triclinic Rb₂Sb₂STe₃ (#1) / PET-MAD-S 1.6 (machine-learned potential) / energy of formation: -0.68 eV/atom
rhombohedral RbClF₂ (#166) / r²SCAN / static permittivity: 5.9
tetragonal Rb₂LiN (#115) / rev-vdW-DF2 / computed band gap: 0.00 eV
monoclinic NiV₅ (#10), biaxially strained by +1.5% in the (001) plane / BEEF-vdW / density of states within about 0.2 eV of the Fermi level: 1.329 states/eV per atom / energy relative to the unstrained cell: 4.281 meV/atom / mean in-plane stress, positive in tension: 3.519 GPa
orthorhombic PbSnSi₂O₈ (#65) / GGA-PBEsol / transverse speed of sound in a polycrystal: 3.968 km/s / elastic Debye temperature: 604.6 K
orthorhombic SO₂ (#19), external pressure of 2 GPa / SCAN+rVV10 / volume: 14.3 Å³/atom; vs experiment: SO2 (Aea2) at ambient pressure: volume = 18.45 Å³/atom (143 K, diffraction)
monoclinic InCr₂Sc₆S₃ (#12) / GGA-PBEsol (remark: not the ground state; without LO-TO splitting) / top optical phonon: 369 cm-1
tetragonal SnCu₄ (#87), biaxially strained by +0.8% in the (001) plane / r²SCAN / lattice constant a: 5.993 Å / lattice constant c: 3.763 Å / density: 9.162 g/cm³ / mean distance to the nearest neighbour: 2.572 Å / shortest distance from Sn to its first shell of neighbours: 2.666 Å / longest distance from Sn to its first shell of neighbours: 2.712 Å
trigonal Au₂Ca₂AsSb (#156) / GGA-PBEsol / density of states within about 0.2 eV of the Fermi level: 0.071 states/eV per atom / shear modulus (Hill average): 29.99 GPa / Young's modulus (Hill average): 76.63 GPa / elastic constant C11: 144.8 GPa / elastic constant C12: 82.45 GPa / elastic constant C13: 33.15 GPa
trigonal SnPb₅S₄Se₂ (#164), +2.4% biaxial strain in (112̄0), no Poisson relaxation / GGA-PBEsol (remark: without LO-TO splitting) / top optical phonon: 214 cm-1
ScBN2 (P2/m) / r²SCAN / mean distance from the B site to its 6 nearest neighbours: 1.950 Å
tetragonal Sn₃HfO₈ (#121) / BEEF-vdW / volume: 11.9 Å³/atom
orthorhombic GaNiCoZr (#44) / r²SCAN / net moment: 0.50 μB/atom
orthorhombic Sn (#63) / N12-SX / computed band gap: 0.36 eV; vs experiment: Sn (α (gray tin)): band gap = 0.0 eV
Sc3Te2Se (P-3m1), -3% uniaxial strain along [0001] / sX-LDA / density of states within about 0.2 eV of the Fermi level: 0.553 states/eV per atom
hexagonal LiMg₅ (#189) / GGA-PBEsol / resistivity from phonons at 300 K (in the basal plane): 6.749 μΩ cm / resistivity from phonons at 300 K (along c): 5.437 μΩ cm / electron-phonon coupling constant λ: 0.234 / electrons' mean free path at 300 K: 21.65 nm